C3H10CdNO7P (Cc): theory against experiment

Volume: expt.: 8.83 Å³/atom (153 K, diffraction) | calculated: r2SCAN+rVV10 8.62 Å³/atom